Relaxed structures from a DFT study of interstitial Ni in YOF (R-3m)

They can include metastable forms and reference structures, such as a clean host or a free molecule. Learned potentials proposed many of the starting structures, and made any amorphous part.

A periodic cell (F22NiO22Y22, charge +2, net moment 2 μB), relaxed in HSE06:
67
Lattice="7.5924 -6.5752 0 -7.5924 -2.1917 6.2998 -1.8981 -7.6711 -6.2998" pbc="T T T"
F 0.015 -8.752 -5.622
Y 1.832 -9.919 -4.722
Y 3.81 -13.139 -4.549
Y -1.891 -9.87 -4.55
O 0.037 -10.948 -3.996
O 3.812 -10.757 -4.011
O 2.071 -7.775 -4.019
O -1.865 -7.66 -4.001
Ni 3.809 -8.776 -3.158
O 0.018 -13.145 -2.32
O -5.684 -9.878 -2.281
O -1.874 -9.875 -2.308
O 2.09 -9.767 -2.3
O 5.548 -9.777 -2.296
O 3.806 -6.794 -2.304
O -3.784 -6.551 -2.33
O 0.039 -6.577 -2.318
Y -3.78 -10.968 -1.774
Y 0.035 -10.957 -1.77
Y -5.704 -7.687 -1.772
Y -1.88 -7.687 -1.776
Y -0.003 -4.373 -1.752
Y 3.811 -11.061 -1.597
Y 1.828 -7.628 -1.6
Y 5.786 -7.633 -1.594
F -1.818 -12.078 -0.734
F 1.885 -12.048 -0.699
F -7.603 -8.766 -0.706
F 0.015 -8.8 -0.717
F -3.778 -8.697 -0.738
F -1.857 -5.485 -0.707
F 1.939 -5.473 -0.706
F 0.011 -2.225 -0.693
F 3.822 -8.777 -0.524
F -3.796 -10.966 0.509
F -1.912 -14.271 0.69
F 0.011 -10.944 0.702
F -5.709 -7.682 0.691
F -1.858 -7.694 0.683
F 1.845 -7.665 0.718
F 5.766 -7.616 0.724
F -3.789 -4.471 0.723
F 0.037 -4.403 0.691
F 3.838 -4.406 0.703
Y -1.802 -12.115 1.586
Y -3.785 -8.682 1.581
Y -7.562 -8.795 1.736
Y 1.905 -5.496 1.75
Y -0.008 -8.787 1.755
Y 3.806 -8.775 1.759
Y -5.686 -5.481 1.76
Y -1.862 -5.481 1.756
O -2.064 -9.975 2.285
O 1.9 -9.868 2.293
O -7.605 -6.592 2.303
O -3.782 -6.617 2.314
O 0.008 -6.598 2.305
O 3.816 -6.586 2.287
O -1.882 -3.29 2.266
O -0.011 -8.795 3.981
O -5.701 -5.508 3.986
O -1.892 -5.486 3.997
Y -3.783 -6.604 4.533
Y 0.019 -6.576 4.535
Y -5.675 -3.298 4.534
F -1.914 -7.666 5.581
F -3.841 -4.456 5.56

A periodic cell (F22NiO22Y22, charge +1, net moment 1 μB), relaxed in HSE06 with forces of up to 0.13 eV/Å left:
67
Lattice="7.5924 -6.5752 0 -7.5924 -2.1917 6.2998 -1.8981 -7.6711 -6.2998" pbc="T T T"
F 0.007 -8.65 -5.652
Y 3.789 -13.144 -4.558
Y -1.988 -9.814 -4.551
Y 1.974 -9.81 -4.551
O -0.01 -10.948 -4.291
O 3.803 -10.947 -4.002
O -1.92 -7.664 -3.999
O 1.911 -7.662 -3.983
O 0.003 -13.088 -2.327
O -5.697 -9.851 -2.305
O -1.866 -9.884 -2.323
O 1.85 -9.895 -2.32
O 5.684 -9.879 -2.302
O -3.814 -6.569 -2.307
O -0.018 -6.588 -2.32
Y -0.079 -4.439 -1.752
Y -3.795 -10.961 -1.74
Y -0.011 -10.954 -1.722
Y 3.786 -10.966 -1.741
Y -5.685 -7.661 -1.746
Y -1.911 -7.673 -1.743
Y 1.893 -7.681 -1.74
Y 5.696 -7.682 -1.745
F -1.913 -12.058 -0.693
F -3.78 -8.774 -0.716
F 3.768 -8.782 -0.717
F -7.593 -8.695 -0.736
F -0.014 -8.749 -0.691
F -1.937 -5.515 -0.716
F 1.901 -12.059 -0.648
F -5.609 -12.01 -0.648
F 1.886 -5.604 -0.649
F -0.06 -2.153 -0.643
Ni 1.896 -3.291 0.002
F -0.007 -10.958 0.643
F -0.087 -4.43 0.646
F 3.849 -4.424 0.64
F -1.874 -14.235 0.713
F -3.761 -10.927 0.714
F -5.685 -7.693 0.687
F -1.92 -7.668 0.713
F 1.895 -7.75 0.734
F 5.641 -7.665 0.701
F -3.786 -4.384 0.688
Y -1.891 -12.051 1.738
Y -7.591 -8.76 1.737
Y -3.788 -8.768 1.74
Y -0.013 -8.782 1.743
Y 3.787 -8.783 1.74
Y 1.893 -5.574 1.748
Y -5.687 -5.488 1.713
Y -1.903 -5.482 1.738
O -1.885 -9.873 2.304
O 1.89 -9.932 2.325
O -3.834 -6.557 2.319
O -0.002 -6.592 2.301
O 3.786 -6.588 2.304
O -7.547 -6.546 2.316
O -1.913 -3.286 2.311
O -3.778 -8.777 3.995
O 0.006 -8.759 3.993
O -1.888 -5.486 3.986
O -5.689 -5.495 4.296
Y -3.712 -6.628 4.547
Y -5.694 -3.199 4.55
Y 0.004 -6.564 4.557
F -1.85 -7.682 5.597

A periodic cell (F22NiO22Y22, charge -1, net moment 1 μB), relaxed in HSE06 with forces of up to 0.12 eV/Å left:
67
Lattice="7.5924 -6.5752 0 -7.5924 -2.1917 6.2998 -1.8981 -7.6711 -6.2998" pbc="T T T"
F -0.027 -8.761 -5.621
Y -1.9 -9.858 -4.567
Y 3.785 -13.15 -4.547
Y 1.939 -9.817 -4.533
O 1.793 -7.61 -4.052
O -0.025 -10.961 -4.023
O 3.821 -11.003 -4.045
O -1.912 -7.671 -3.998
Ni 4.191 -8.986 -3.145
O -0.002 -13.161 -2.311
O -5.705 -9.859 -2.29
O -1.921 -9.863 -2.31
O 5.745 -9.893 -2.257
O -3.809 -6.593 -2.298
O -0.014 -6.576 -2.284
O 1.791 -9.926 -2.25
Y -0.033 -10.967 -1.766
Y -3.811 -10.942 -1.759
Y 1.969 -7.71 -1.785
Y 3.764 -10.986 -1.69
Y -5.697 -7.671 -1.732
Y -1.894 -7.669 -1.734
Y 5.703 -7.623 -1.689
Y -0.001 -4.401 -1.741
F -1.884 -12.071 -0.715
F 1.89 -12.085 -0.686
F -5.73 -12.042 -0.694
F -7.589 -8.76 -0.697
F -0.04 -8.77 -0.674
F -3.796 -8.747 -0.702
F -1.918 -5.502 -0.67
F 1.874 -5.452 -0.671
F 0.006 -2.165 -0.676
F 3.768 -8.76 -0.533
F -3.806 -10.955 0.535
F -1.87 -14.254 0.659
F 0.034 -10.979 0.659
F -5.683 -7.661 0.672
F -1.916 -7.659 0.702
F 1.865 -7.648 0.695
F 5.701 -7.646 0.697
F -3.812 -4.408 0.7
F -0.03 -4.373 0.681
F 3.791 -4.384 0.691
Y -1.796 -12.106 1.623
Y -7.618 -8.768 1.746
Y 0.001 -8.756 1.725
Y -5.675 -5.492 1.748
Y -1.916 -5.483 1.739
Y 1.894 -5.468 1.723
Y -3.812 -8.815 1.774
Y 3.777 -8.756 1.751
O -1.842 -9.858 2.25
O 1.896 -9.861 2.295
O -7.555 -6.59 2.284
O -3.8 -6.556 2.306
O -0.014 -6.559 2.288
O 3.783 -6.574 2.297
O -1.919 -3.276 2.277
O 0.015 -8.74 3.995
O -5.712 -5.463 4.003
O -1.895 -5.458 3.999
O -3.792 -8.638 4.069
Y 0 -6.571 4.533
Y -3.807 -6.531 4.573
Y -5.709 -3.283 4.562
F -1.867 -7.633 5.628

A periodic cell (F22NiO22Y22, charge -2), relaxed in HSE06:
67
Lattice="7.5924 -6.5752 0 -7.5924 -2.1917 6.2998 -1.8981 -7.6711 -6.2998" pbc="T T T"
F -0.049 -8.762 -5.631
Y 3.78 -13.179 -4.555
Y -1.891 -9.864 -4.576
Y 1.996 -9.78 -4.486
O 3.835 -11.079 -4.067
O 1.733 -7.574 -4.087
O -0.042 -10.97 -4.022
O -1.923 -7.685 -4.001
Ni 4.17 -8.971 -3.117
O -0.002 -13.172 -2.309
O -5.707 -9.858 -2.287
O -1.931 -9.863 -2.312
O -3.809 -6.612 -2.296
O -0.035 -6.575 -2.288
O 1.742 -9.963 -2.219
O 5.781 -9.915 -2.245
Y -0.057 -10.983 -1.76
Y -3.816 -10.937 -1.768
Y 2.028 -7.743 -1.832
Y 3.754 -10.972 -1.719
Y -5.69 -7.669 -1.72
Y -1.895 -7.668 -1.726
Y 5.69 -7.622 -1.721
Y 0.011 -4.416 -1.739
F -1.891 -12.076 -0.712
F 1.896 -12.1 -0.686
F -5.725 -12.023 -0.686
F -7.583 -8.76 -0.699
F -3.8 -8.758 -0.699
F -0.058 -8.773 -0.666
F -1.925 -5.503 -0.668
F 1.865 -5.435 -0.66
F 0.005 -2.158 -0.68
F 3.764 -8.773 -0.513
F -3.789 -10.962 0.512
F -1.858 -14.244 0.646
F 0.042 -10.992 0.65
F 5.694 -7.662 0.684
F -5.687 -7.648 0.666
F -1.918 -7.644 0.699
F 1.878 -7.64 0.691
F -3.814 -4.411 0.695
F -0.041 -4.369 0.677
F 3.787 -4.392 0.687
Y -1.82 -12.086 1.653
Y -7.65 -8.75 1.743
Y 0.027 -8.738 1.709
Y -5.674 -5.5 1.741
Y -1.929 -5.492 1.734
Y 1.9 -5.459 1.717
Y -3.813 -8.875 1.819
Y 3.777 -8.761 1.754
O -1.766 -9.827 2.227
O 1.904 -9.863 2.292
O -7.554 -6.58 2.288
O 3.778 -6.582 2.299
O -3.804 -6.541 2.317
O -0.012 -6.545 2.283
O -1.923 -3.28 2.27
O 0.032 -8.728 3.992
O -5.715 -5.45 4.005
O -1.889 -5.451 4
O -3.779 -8.574 4.11
Y 0 -6.572 4.533
Y -3.81 -6.499 4.584
Y -5.714 -3.279 4.569
F -1.842 -7.63 5.637

A periodic cell (F22NiO22Y22, charge +3, net moment 1 μB), relaxed in DD-RSH-CAM with forces of up to 0.12 eV/Å left:
67
Lattice="7.5924 -6.5752 0 -7.5924 -2.1917 6.2998 -1.8981 -7.6711 -6.2998" pbc="T T T"
F -0.027 -8.743 -5.627
F 1.991 -12.003 -5.529
Y 1.778 -9.838 -4.747
Y 3.779 -13.202 -4.552
Y -1.902 -9.866 -4.526
O 3.795 -10.535 -3.968
O -1.884 -7.663 -3.978
O 0.044 -10.905 -3.937
Ni 3.786 -8.757 -3.143
O -3.804 -6.489 -2.352
O -0.023 -13.137 -2.302
O -1.914 -9.868 -2.283
O -5.711 -9.843 -2.26
O 2.236 -9.632 -2.313
O 3.782 -6.98 -2.317
O -0.003 -6.542 -2.281
O 5.613 -9.824 -2.221
Y -3.813 -10.937 -1.767
Y -5.733 -7.653 -1.765
Y -1.905 -7.669 -1.767
Y -0.065 -10.983 -1.726
Y -0.017 -4.352 -1.733
Y 1.773 -7.579 -1.588
Y 3.846 -11.042 -1.522
Y 5.8 -7.679 -1.538
F 0.043 -8.823 -0.752
F -3.801 -8.62 -0.752
F -1.845 -12.07 -0.695
F 1.84 -11.925 -0.72
F -7.67 -8.74 -0.684
F 2.021 -5.461 -0.708
F 0.014 -2.197 -0.658
F -1.884 -5.53 -0.632
F 3.887 -8.821 -0.458
F -3.902 -10.886 0.471
F -5.724 -7.603 0.646
F -2.036 -14.248 0.723
F -1.856 -7.782 0.736
F 1.83 -7.638 0.709
F 0.062 -4.393 0.698
F -0.06 -10.884 0.769
F 5.769 -7.601 0.757
F -3.806 -4.511 0.766
Y -3.863 -8.664 1.534
Y -1.79 -12.13 1.603
Y -7.59 -8.781 1.747
Y 0.052 -8.723 1.74
Y 3.798 -8.772 1.781
Y -5.703 -5.463 1.78
Y -1.875 -5.479 1.779
Y 1.902 -5.459 1.771
O -5.626 -9.884 2.236
O -2.255 -10.076 2.329
O 1.899 -9.839 2.298
O -7.605 -6.59 2.295
O 0.008 -6.57 2.317
O 3.789 -6.579 2.295
O -1.896 -3.289 2.275
O -3.804 -6.643 2.365
O -0.06 -8.803 3.951
O -5.723 -5.469 3.992
O -1.906 -5.458 4.019
Y -0.019 -6.578 4.543
Y -5.705 -3.267 4.54
Y -3.794 -6.506 4.566
F -2.006 -7.706 5.544
F -3.887 -4.436 5.557

A periodic cell (F22NiO22Y22, charge +2, net moment 2 μB), relaxed in DD-RSH-CAM:
67
Lattice="7.5924 -6.5752 0 -7.5924 -2.1917 6.2998 -1.8981 -7.6711 -6.2998" pbc="T T T"
F 0.016 -8.755 -5.62
Y 1.826 -9.924 -4.724
Y 3.809 -13.138 -4.552
Y -1.894 -9.87 -4.548
O 0.037 -10.948 -3.995
O 3.813 -10.746 -4.02
O 2.081 -7.78 -4.028
O -1.865 -7.661 -4
Ni 3.809 -8.776 -3.158
O 0.019 -13.146 -2.322
O -5.683 -9.879 -2.285
O -1.875 -9.875 -2.308
O 2.099 -9.762 -2.291
O 5.539 -9.771 -2.288
O 3.805 -6.805 -2.295
O -3.785 -6.55 -2.332
O 0.039 -6.577 -2.318
Y -3.781 -10.968 -1.77
Y 0.036 -10.957 -1.769
Y -5.704 -7.69 -1.774
Y -1.881 -7.689 -1.778
Y -0.007 -4.37 -1.751
Y 3.811 -11.068 -1.595
Y 1.822 -7.625 -1.598
Y 5.793 -7.628 -1.592
F -1.814 -12.081 -0.73
F 1.888 -12.05 -0.701
F -7.601 -8.766 -0.708
F 0.014 -8.797 -0.72
F -3.778 -8.692 -0.735
F -1.861 -5.486 -0.71
F 1.936 -5.475 -0.708
F 0.01 -2.222 -0.695
F 3.823 -8.778 -0.524
F -3.797 -10.965 0.509
F -1.909 -14.269 0.692
F 0.012 -10.946 0.704
F -5.705 -7.681 0.694
F -1.862 -7.693 0.685
F 1.841 -7.663 0.715
F 5.769 -7.614 0.72
F -3.788 -4.476 0.72
F 0.035 -4.402 0.692
F 3.836 -4.405 0.705
Y -1.795 -12.119 1.583
Y -3.784 -8.675 1.579
Y -7.559 -8.798 1.736
Y -0.01 -8.787 1.753
Y 3.807 -8.775 1.754
Y -5.685 -5.479 1.762
Y -1.861 -5.478 1.759
Y 1.904 -5.498 1.751
O -2.073 -9.981 2.276
O 1.901 -9.868 2.293
O -7.605 -6.591 2.303
O -3.781 -6.618 2.317
O 0.007 -6.598 2.306
O 3.816 -6.588 2.287
O -1.883 -3.29 2.27
O -0.011 -8.795 3.979
O -5.701 -5.507 3.985
O -1.891 -5.485 3.998
Y -3.783 -6.606 4.536
Y 0.02 -6.574 4.534
Y -5.672 -3.298 4.533
F -1.912 -7.668 5.579
F -3.845 -4.458 5.564

A periodic cell (F22NiO22Y22, charge +1, net moment 1 μB), relaxed in DD-RSH-CAM:
67
Lattice="7.5924 -6.5752 0 -7.5924 -2.1917 6.2998 -1.8981 -7.6711 -6.2998" pbc="T T T"
F 0.009 -8.661 -5.662
Y 3.786 -13.143 -4.557
Y -1.988 -9.815 -4.533
Y 1.973 -9.812 -4.531
O -0.01 -10.949 -4.262
O 3.801 -10.946 -4.001
O -1.921 -7.668 -3.999
O 1.912 -7.665 -3.981
O 0.003 -13.09 -2.318
O -5.7 -9.854 -2.305
O -1.87 -9.884 -2.313
O 1.853 -9.892 -2.309
O 5.686 -9.879 -2.303
O -3.814 -6.57 -2.306
O -0.019 -6.585 -2.322
Y -0.078 -4.438 -1.772
Y -3.799 -10.963 -1.737
Y -0.012 -10.952 -1.719
Y 3.785 -10.967 -1.74
Y -5.686 -7.663 -1.744
Y -1.91 -7.675 -1.744
Y 1.892 -7.676 -1.736
Y 5.7 -7.683 -1.746
F -1.916 -12.059 -0.692
F -3.781 -8.775 -0.717
F 3.771 -8.779 -0.718
F -7.595 -8.705 -0.742
F -0.012 -8.746 -0.692
F -1.93 -5.513 -0.726
F 1.902 -12.061 -0.648
F -5.618 -12.015 -0.638
F 1.885 -5.593 -0.64
F -0.054 -2.156 -0.634
Ni 1.896 -3.29 0.001
F -0.008 -10.957 0.644
F -0.079 -4.426 0.635
F 3.844 -4.421 0.631
F -1.876 -14.237 0.714
F -3.768 -10.929 0.723
F -5.687 -7.695 0.688
F -1.919 -7.667 0.714
F 1.897 -7.739 0.741
F 5.646 -7.667 0.708
F -3.784 -4.382 0.688
Y -1.891 -12.05 1.737
Y -7.59 -8.767 1.733
Y -3.788 -8.767 1.741
Y -0.012 -8.781 1.741
Y 3.787 -8.782 1.741
Y -5.687 -5.49 1.711
Y -1.899 -5.479 1.734
Y 1.895 -5.573 1.766
O -1.885 -9.873 2.303
O 1.89 -9.93 2.316
O -3.829 -6.557 2.31
O 0 -6.588 2.301
O 3.786 -6.586 2.306
O -7.551 -6.549 2.306
O -1.913 -3.286 2.311
O -3.777 -8.774 3.996
O 0.006 -8.76 3.991
O -1.888 -5.486 3.985
O -5.689 -5.495 4.265
Y -3.711 -6.627 4.53
Y -5.696 -3.2 4.532
Y 0.005 -6.565 4.556
F -1.855 -7.68 5.591

A periodic cell (F22NiO22Y22, charge -2), relaxed in DD-RSH-CAM:
67
Lattice="7.5924 -6.5752 0 -7.5924 -2.1917 6.2998 -1.8981 -7.6711 -6.2998" pbc="T T T"
F -0.053 -8.761 -5.634
Y 3.78 -13.18 -4.557
Y -1.892 -9.864 -4.576
Y 1.997 -9.781 -4.486
O 3.834 -11.085 -4.066
O 1.73 -7.572 -4.087
O -0.046 -10.973 -4.018
O -1.923 -7.686 -4.001
Ni 4.168 -8.969 -3.118
O -0.002 -13.171 -2.309
O -5.706 -9.858 -2.288
O -1.931 -9.864 -2.312
O -3.809 -6.61 -2.297
O -0.041 -6.571 -2.292
O 1.743 -9.966 -2.222
O 5.784 -9.917 -2.245
Y -0.054 -10.983 -1.758
Y -3.815 -10.937 -1.764
Y 2.029 -7.743 -1.832
Y 3.759 -10.969 -1.725
Y -5.689 -7.668 -1.719
Y -1.896 -7.667 -1.725
Y 5.69 -7.629 -1.727
Y 0.011 -4.416 -1.738
F -1.889 -12.075 -0.707
F 1.901 -12.099 -0.687
F -5.725 -12.025 -0.692
F -7.583 -8.76 -0.702
F -3.801 -8.759 -0.704
F -0.063 -8.775 -0.664
F -1.927 -5.503 -0.667
F 1.864 -5.431 -0.657
F 0.006 -2.156 -0.68
F 3.762 -8.773 -0.511
F -3.791 -10.961 0.513
F -1.854 -14.24 0.648
F 0.039 -10.997 0.652
F 5.694 -7.663 0.681
F -5.688 -7.644 0.663
F -1.916 -7.64 0.699
F 1.878 -7.641 0.698
F -3.813 -4.411 0.693
F -0.042 -4.368 0.678
F 3.787 -4.398 0.685
Y -1.826 -12.084 1.663
Y -7.65 -8.749 1.741
Y 0.027 -8.738 1.709
Y -5.675 -5.499 1.738
Y -1.929 -5.491 1.734
Y 1.9 -5.459 1.718
Y -3.812 -8.875 1.818
Y 3.778 -8.762 1.752
O -1.762 -9.825 2.228
O 1.905 -9.862 2.292
O -7.557 -6.578 2.288
O 3.78 -6.583 2.3
O -3.805 -6.535 2.318
O -0.012 -6.544 2.287
O -1.923 -3.279 2.274
O 0.032 -8.729 3.993
O -5.714 -5.451 4.003
O -1.888 -5.451 4.001
O -3.775 -8.575 4.106
Y 0 -6.572 4.536
Y -3.809 -6.502 4.584
Y -5.713 -3.28 4.569
F -1.837 -7.635 5.636

A periodic cell (F22NiO22Y22, charge +4), relaxed in HSE06 with forces of up to 0.11 eV/Å left:
67
Lattice="7.5924 -6.5752 0 -7.5924 -2.1917 6.2998 -1.8981 -7.6711 -6.2998" pbc="T T T"
F 0.035 -8.662 -5.57
F 1.979 -12.043 -5.541
Y 1.793 -9.898 -4.783
Y 3.757 -13.196 -4.53
Y -1.902 -9.867 -4.528
O 3.777 -10.484 -3.995
O 2.302 -7.893 -3.967
O -1.906 -7.648 -3.979
O 0.049 -10.903 -3.941
Ni 3.79 -8.758 -3.126
O 0.068 -6.57 -2.356
O -0.016 -13.132 -2.313
O -1.913 -9.852 -2.291
O 5.334 -9.659 -2.294
O 2.283 -9.634 -2.283
O 3.799 -7.029 -2.261
O -3.816 -6.474 -2.343
O -5.721 -9.852 -2.233
Y -3.813 -10.941 -1.802
Y -5.745 -7.658 -1.758
Y -1.896 -7.66 -1.778
Y -0.069 -10.978 -1.733
Y 0.065 -4.401 -1.722
Y 3.795 -11.051 -1.473
Y 1.803 -7.606 -1.517
Y 5.787 -7.628 -1.497
F 0.046 -8.821 -0.763
F -3.809 -8.58 -0.765
F -1.821 -12.1 -0.749
F 1.811 -11.985 -0.675
F -7.7 -8.727 -0.691
F 1.996 -5.457 -0.721
F -1.826 -5.448 -0.716
F -0.007 -2.244 -0.685
F 3.834 -8.819 -0.379
F -3.777 -10.894 0.394
F -2.026 -14.246 0.748
F -0.074 -10.862 0.745
F -1.829 -7.75 0.688
F 0.074 -4.394 0.705
F -5.789 -7.722 0.752
F 1.813 -7.629 0.751
F 5.774 -7.585 0.768
F -3.808 -4.551 0.778
Y -1.841 -12.073 1.518
Y -3.799 -8.662 1.485
Y -7.72 -8.7 1.71
Y 3.791 -8.77 1.81
Y 0.05 -8.731 1.751
Y -5.715 -5.474 1.79
Y -1.87 -5.474 1.765
Y 1.898 -5.463 1.781
O -1.893 -3.283 2.246
O -2.292 -10.061 2.331
O 1.893 -9.861 2.304
O -0.002 -6.574 2.314
O 3.788 -6.583 2.314
O -7.685 -6.533 2.344
O -3.8 -6.662 2.352
O -0.06 -8.803 3.952
O -5.711 -5.492 3.993
O -1.916 -5.455 3.994
Y -0.022 -6.574 4.521
Y -3.78 -6.521 4.543
Y -5.712 -3.268 4.54
F -1.985 -7.665 5.55
F -3.885 -4.448 5.553

A periodic cell (F22NiO22Y22, charge -1, net moment 1 μB), relaxed in HSE06 with forces of up to 0.42 eV/Å left:
67
Lattice="7.5924 -6.5752 0 -7.5924 -2.1917 6.2998 -1.8981 -7.6711 -6.2998" pbc="T T T"
F -0.049 -8.759 -5.625
Y -1.908 -9.857 -4.566
Y 3.778 -13.125 -4.532
Y 1.932 -9.784 -4.54
O 1.746 -7.587 -4.067
O -0.033 -10.959 -4.022
O 3.845 -10.933 -4.004
O -1.933 -7.665 -3.989
Ni 4.188 -8.999 -3.307
O -0.007 -13.163 -2.313
O -1.924 -9.861 -2.316
O 5.793 -9.926 -2.263
O -5.715 -9.847 -2.293
O -3.81 -6.56 -2.297
O -0.02 -6.584 -2.274
O 1.793 -9.931 -2.238
Y -0.036 -10.964 -1.777
Y -3.817 -10.935 -1.773
Y 2 -7.73 -1.815
Y 3.78 -10.959 -1.68
Y -5.698 -7.655 -1.729
Y -1.897 -7.668 -1.729
Y 5.684 -7.658 -1.683
Y 0.027 -4.419 -1.728
F -1.878 -12.073 -0.72
F 1.894 -12.079 -0.679
F -5.733 -12.03 -0.698
F -7.606 -8.758 -0.699
F -0.061 -8.787 -0.663
F -3.797 -8.736 -0.725
F -1.92 -5.51 -0.652
F 1.902 -5.441 -0.655
F -0.004 -2.174 -0.671
F 3.796 -8.77 -0.545
F -3.81 -10.94 0.502
F -1.886 -14.252 0.666
F 0.043 -10.978 0.669
F -5.674 -7.661 0.659
F -1.926 -7.688 0.726
F 1.867 -7.66 0.694
F 5.692 -7.637 0.71
F -3.811 -4.397 0.709
F -0.028 -4.382 0.691
F 3.818 -4.355 0.715
Y -1.72 -12.139 1.604
Y -7.643 -8.773 1.748
Y -0.012 -8.765 1.73
Y -1.916 -5.488 1.744
Y 1.893 -5.466 1.725
Y -3.843 -8.829 1.769
Y 3.771 -8.747 1.762
Y -5.652 -5.492 1.753
O -1.879 -9.914 2.287
O 1.887 -9.857 2.3
O -7.518 -6.608 2.286
O -3.797 -6.552 2.316
O -0.013 -6.573 2.287
O 3.787 -6.559 2.298
O -1.926 -3.278 2.272
O -0.011 -8.757 3.993
O -5.704 -5.459 4.008
O -1.887 -5.458 4
O -3.781 -8.638 4.076
Y -0.006 -6.582 4.524
Y -3.799 -6.529 4.578
Y -5.716 -3.282 4.56
F -1.868 -7.633 5.638

A periodic cell (F22NiO22Y22), relaxed in HSE06:
67
Lattice="7.5924 -6.5752 0 -7.5924 -2.1917 6.2998 -1.8981 -7.6711 -6.2998" pbc="T T T"
F 0.018 -8.538 -5.628
Y -1.96 -9.832 -4.618
Y 1.959 -9.831 -4.621
Y 3.803 -13.16 -4.548
O -0.004 -10.953 -4.323
O 3.814 -10.946 -4.011
O -1.907 -7.669 -4.006
O 1.917 -7.666 -3.992
O -0.001 -13.074 -2.359
O -1.845 -9.884 -2.353
O 1.846 -9.916 -2.353
O 5.672 -9.88 -2.292
O -5.697 -9.843 -2.29
O -3.815 -6.58 -2.317
O -0.023 -6.584 -2.311
Y -0.007 -10.958 -1.766
Y 3.778 -10.97 -1.76
Y -3.767 -10.946 -1.765
Y -5.702 -7.651 -1.763
Y -1.904 -7.684 -1.76
Y 1.887 -7.712 -1.767
Y 5.683 -7.666 -1.755
Y -0.065 -4.418 -1.682
F -1.904 -12.054 -0.699
F 1.898 -12.065 -0.66
F -5.499 -11.963 -0.685
F -3.774 -8.77 -0.72
F -0.013 -8.755 -0.7
F 3.758 -8.792 -0.724
F -7.593 -8.653 -0.745
F 1.876 -5.713 -0.674
F -1.972 -5.535 -0.733
F -0.171 -2.084 -0.68
Ni 1.896 -3.29 0.003
F -1.864 -14.224 0.721
F -0.005 -10.953 0.656
F -3.727 -10.907 0.729
F 1.894 -7.791 0.743
F -5.686 -7.687 0.697
F -1.925 -7.672 0.717
F 5.608 -7.652 0.721
F -0.2 -4.479 0.682
F 3.963 -4.496 0.676
F -3.794 -4.388 0.695
Y 1.893 -5.549 1.682
Y -1.884 -12.047 1.756
Y -3.795 -8.758 1.757
Y 0.004 -8.792 1.759
Y 3.778 -8.787 1.765
Y -7.586 -8.731 1.764
Y -5.693 -5.484 1.758
Y -1.931 -5.497 1.763
O -1.884 -9.862 2.314
O -3.855 -6.558 2.35
O -0.002 -6.6 2.286
O 3.772 -6.595 2.304
O -7.544 -6.526 2.35
O -1.918 -3.282 2.308
O 1.895 -9.945 2.357
O -3.791 -8.772 4.003
O 0.02 -8.751 3.993
O -1.883 -5.49 3.989
O -5.694 -5.489 4.326
Y 0.013 -6.56 4.531
Y -3.739 -6.61 4.615
Y -5.693 -3.223 4.614
F -1.815 -7.695 5.576

A periodic cell (F22NiO22Y22, charge +1, net moment 1 μB), relaxed in HSE06 with forces of up to 0.15 eV/Å left:
67
Lattice="7.5924 -6.5752 0 -7.5924 -2.1917 6.2998 -1.8981 -7.6711 -6.2998" pbc="T T T"
F -0.087 -8.814 -5.656
Y 3.785 -13.169 -4.555
Y -1.908 -9.867 -4.559
Y 1.894 -9.96 -4.542
O -0.005 -10.975 -4.002
O 3.789 -10.972 -3.999
O -1.914 -7.672 -3.993
O 0.003 -13.141 -2.304
O -1.887 -9.867 -2.311
O 5.68 -9.858 -2.306
O 1.902 -9.8 -2.324
O -3.797 -6.564 -2.301
O 0.033 -6.597 -2.319
O -5.689 -9.877 -2.009
Y -3.711 -11.012 -1.763
Y -5.695 -7.579 -1.76
Y 0.007 -10.945 -1.747
Y 3.804 -10.946 -1.749
Y -1.893 -7.671 -1.744
Y 1.887 -7.665 -1.726
Y 5.68 -7.679 -1.745
Y -0.011 -4.392 -1.746
F -1.85 -12.065 -0.703
F 1.897 -11.985 -0.734
F -0.015 -8.77 -0.69
F -1.883 -5.486 -0.715
F 1.884 -5.462 -0.689
F -0.039 -2.228 -0.718
F -5.707 -12.179 -0.648
F 3.799 -8.772 -0.648
F -7.652 -8.729 -0.64
F -3.711 -8.722 -0.646
Ni -5.696 -9.866 0.002
F -3.743 -11 0.637
F 1.891 -7.67 0.643
F -5.686 -7.555 0.646
F -1.951 -14.241 0.701
F 0.024 -10.947 0.712
F 5.704 -7.671 0.686
F -1.863 -7.638 0.715
F 3.793 -4.46 0.732
F -3.787 -4.404 0.685
F -0.021 -4.381 0.712
Y -1.904 -12.048 1.745
Y 0.011 -8.763 1.741
Y 3.802 -8.776 1.718
Y -5.69 -5.468 1.741
Y -1.892 -5.475 1.743
Y 1.887 -5.497 1.746
Y -7.682 -8.717 1.76
Y -3.719 -8.714 1.76
O -5.704 -9.854 2.013
O -1.889 -9.852 2.294
O 1.942 -9.832 2.312
O -7.612 -6.566 2.297
O -3.783 -6.566 2.314
O 0.01 -6.583 2.303
O 3.788 -6.644 2.321
O -1.936 -3.269 2.315
O -3.843 -8.801 3.984
O -0.013 -8.782 4.002
O -5.712 -5.493 3.982
O -1.883 -5.492 3.999
Y -5.775 -3.344 4.537
Y -3.805 -6.591 4.556
Y 0.002 -6.586 4.551
F -1.925 -7.686 5.584
